DFT results

formula & symmetry & system & theory & remark & result & expt. \\
\hline
rhombohedral indium aluminum oxide InAlO3 & R32, no. 155 & Pb_{In} center, 1 in 8 & SevenNet-0 (machine-learned potential) & - & substitutional energy 2.37 eV & - \\
cubic tungsten gallium sulfide W4GaS8 (001) & F-43m, no. 216 & 9.8 Å film & revPBE & doubtful: it includes the strain energy of another functional's geometry & surface energy γ 0.34 J m⁻² & - \\
hexagonal titanium vanadium silicide Ti3V2Si3 & P63/mcm, no. 193 & Mo_{V} center, 1 in 8 & MS2 & - & density of electronic states g(E) within roughly 0.4 eV on either side of the Fermi level 0.612 states/eV per atom & - \\
orthorhombic hafnium tin oxide HfSnO4 (100) & Cmmm, no. 65 & 10.3 Å film & HSE06@PBE & - & VBM depth below vacuum 8.53 eV & - \\
cotunnite-type CaH2 (010) & - & 5.3 Å film & HSE & - & electron affinity (EA) 0.97 eV & - \\
trigonal In3NAs2 (11-20) & P3m1, no. 156 & 8.0 Å film & DFT-LDA & - & surface energy γ 0.42 J m⁻² & - \\
tetragonal PtCuAl2 intermetallic & P4/mmm, no. 123 & - & PET-OMat-S (machine-learned potential) & - & ΔH_f -0.60 eV atom⁻¹ & - \\
In5PAsSb3 & R3m & - & GGA-PBEsol & - & mean atomic volume 31.4 Å3/atom & - \\
monoclinic sodium manganese fluoride NaMnF4 (001) & P21/c, no. 14 & 5.6 Å film & PBEsol+U & - & highest spin magnetic moment among all atomic sites 3.779 μ_B & - \\
trigonal ordered Cs1.5K0.5PtC2 & P3m1, no. 156 & - & GGA-PBE & doubtful & ε_∞ (isotropic average) 6.616 & - \\
trigonal ordered Sc0.5Ga0.5N (11-20) & P3m1, no. 156 & 5.0 Å film & LAK & - & theoretical band gap 1.81 eV & - \\
fluorite-type Al2Cu & - & - & r²SCAN & - & mean atomic volume 15.7 Å3/atom & Al2Cu (I4/mcm): volume = 14.96 Å³/atom (diffraction) \\
tetragonal zirconium tin telluride ZrSnTe & P4/nmm, no. 129 & - & GGA-PBE & - & cell length a 4.108 Å; unit-cell parameter c 8.788 Å & a = 4.061, c = 8.705 Å (single crystal, 300 K, single-crystal X-ray diffraction) \\
2H-MoSe2 & - & Se_{Mo}× center, 24-atom cell, Mo-rich & SevenNet-0+D3(BJ) (machine-learned potential) & - & formation energy 4.82 eV & - \\
trigonal ordered Sn0.125Ge0.625Si0.25 & P3m1, no. 156 & B_{Si} center (site 2 of 2), 1 in 8 & PET-OMAD-S (machine-learned potential) & - & substitutional energy 0.92 eV & - \\
monoclinic ordered ZrSnS2.5Se1.5 & Pm, no. 6 & - & PBE+D3(BJ) & - & mean atomic volume 23.4 Å3/atom & - \\
monoclinic ordered GaP0.5As0.5 (110) & C2/m, no. 12 & 7.6 Å film & SCAN & doubtful: it includes the strain energy of another functional's geometry & surface energy γ 0.98 J m⁻² & - \\
trigonal ordered Sn0.25Si0.25Ge0.5 (11-20) & P3m1, no. 156 & 6.2 Å film, hydrogen-capped & r²SCAN & - & electron affinity (EA) 3.07 eV & - \\
tetragonal yttrium gold copper antimonide Y2AuCuSb4 & P-4m2, no. 115 & Au_{Sb}× center (site 3 of 3), 32-atom cell & GGA-PBEsol & - & density of electronic states g(E) within roughly 0.4 eV on either side of the Fermi level 0.327 states/eV per atom & - \\
tetragonal ZrSiS & P4/nmm, no. 129 & S_{Si}× center, 24-atom cell, from the pure elements & PET-OMat-S+D3(BJ) (machine-learned potential) & - & formation energy 0.07 eV & - \\
AlB2-type TaB2 (11-20) & P6/mmm, no. 191 & 9.3 Å film & GGA-PBEsol & - & mean nearest-neighbour distance 1.978 Å; film thickness t from the outermost nuclear positions 7.739 Å; min. internuclear distance 1.745 Å & - \\
BiSbSe3 & - & Mn_{Bi} center in a sheet, 14.3% Mn & GGA-PBE & - & net spin magnetisation per cell 4 μ_B; highest spin magnetic moment among all atomic sites 3.727 μ_B & - \\
tetragonal ordered Ga0.2Al0.8P (100) & I-4m2, no. 119 & 7.8 Å film & revPBE+D3(BJ) & - & electron affinity (EA) 4.20 eV & - \\
hexagonal ordered Sn0.5Ge0.5 (11-20) & P63mc, no. 186 & 4.3 Å film, hydrogen-capped & PW91 & - & surface energy γ relative to the bulk crystal and gas-phase H2 0.285 J m⁻² & - \\